| Crystal | Theory | Calculated bandgap energy [eV] | experiment |
|---|---|---|---|
| wurtzite GaP | r2SCAN | 1.74 | GaP (P63mc): band gap 2.19 eV (nanostructure, film, 10 K, photoluminescence excitation) |